Simulation summary

| Crystal | Symmetry | Case | measured | Theory | Result |
|---|---|---|---|---|---|
| L12 Cu3Ag | Pm-3m | - | - | EAM (force field) | volume 13.5 Å³/atom |
| tetragonal Pt2Pd8MgInGe2 | I4/mmm, tetragonal | (001) biaxial strain, ε = +1.2% | - | PBEsol | volume 15.8 Å³/atom |
| ScHf2VC4 | P2/m | -4.5% biaxial strain in the (010) plane | - | rSCAN | density of states within about 0.2 eV of the Fermi level 0.176 states/eV per atom |
| tetragonal SrO2 | I4/mmm, tetragonal | -1% [100] uniaxial strain | unstrained SrO2 (I4/mmm): volume = 13.76 Å³/atom (diffraction) | r2SCAN | volume 13.9 Å³/atom |
| tetragonal Bi2GeTe4 | I-4m2, tetragonal | - | Bi2GeTe4 (R-3m): formation enthalpy = -114 kJ/mol | PET-MAD-S 1.6 (machine-learned potential) | formation energy -0.07 eV/atom |
| rhombohedral Be3CdHg3S7 | R3m, rhombohedral | -0.5% [0001] uniaxial strain | - | PBEsol | electron effective mass 0.10 m_e |
| tetragonal Nb5CrMn4 | P4/mmm, tetragonal | (001) biaxial strain, ε = -4.5% | - | vdW-DF2 | magnetic moment 0.00 μB/atom |
| anticotunnite Li2S | - | - | - | PBEsol | shear modulus (Hill average) 25.26 GPa; Young's modulus (Hill average) 63.52 GPa; energy relative to the Fm-3m structure 42.90 meV/atom; Poisson's ratio (Hill average) 0.257; longitudinal speed of sound in a polycrystal 6.529 km/s |